{"compound": "monoclinic ordered ZnSi0.5Ge0.5N2", "space_group": "Pc", "system": "-2% (001) biaxial strain", "method": "PBEsol", "electron effective mass [m_0]": 0.27}
{"compound": "CoAl3", "space_group": "R-3m", "method": "EAM (force field)", "remark": "doubtful: it relaxed to a cell whose proportions differ from the given one's by over 8%", "V/N [Å³/atom]": 15.2}
{"compound": "tetragonal ordered Si0.5Sn0.5", "space_group": "I-4m2", "method": "PBEsol", "D(E) averaged from about 0.2 eV below to about 0.2 eV above E_F [states/eV per atom]": 0.399, "average electron speed at the Fermi level [10⁵ m/s]": 12.54}
{"compound": "rhombohedral C2 Ca1 O6 Pb1", "space_group": "R-3", "method": "LDA+U", "remark": "without LO-TO splitting", "highest phonon wavenumber at q = 0 (without LO–TO splitting) [cm-1]": 1458}
{"compound": "trigonal ordered Hf0.5Ti0.5S2", "space_group": "P-3m1", "method": "HSE06", "calculated band gap [eV]": 0.81}
{"compound": "tetragonal Ni1 Si2 Ta1", "space_group": "P4/mmm", "method": "PBEsol", "V/N [Å³/atom]": 13.2}
{"compound": "zinc-blende Sn0.5Ge0.5", "system": "external pressure of 4 GPa", "method": "MACE-MPA-0 (machine-learned potential)", "V/N [Å³/atom]": 26.9}
{"compound": "rhombohedral Fe3 Li3 O8 Pd1", "space_group": "R-3m", "system": "-0.8% (0001) biaxial strain", "method": "AM05+U", "magnetization M [Bohr magnetons per atom]": 1.00}
{"compound": "fct iron platinum", "method": "PBE", "ρ [g cm⁻³]": 14.89, "average nearest-neighbour interatomic distance [Å]": 2.695, "unit-cell parameter a [Å]": 2.726, "c lattice constant [Å]": 3.767, "⟨d_NN⟩ (Fe site, 12-fold coordination) [Å]": 2.705, "experimental value": "a = 2.719, c = 3.722 Å (ordered FePt, small tetragonal cell); FePt (tetraferroplatinum, tetragonal, P4/mmm): density 15.16 g/cm³"}
{"compound": "cubic caesium hafnium iodide", "space_group": "Fm-3m", "method": "LDA", "V/N [Å³/atom]": 39.5, "experimental value": "volume 43.46 Å³/atom (diffraction)"}
{"compound": "hexagonal ordered Hf0.5Zr0.5AuAl", "space_group": "P-62m", "method": "PBEsol", "ΔH_f [eV atom⁻¹]": -0.65}
{"compound": "orthorhombic ordered NbW0.5Mo0.5Se4", "space_group": "Imm2", "method": "LAK", "remark": "doubtful: it includes the strain energy of another functional's geometry", "ΔH_f [eV atom⁻¹]": -0.67}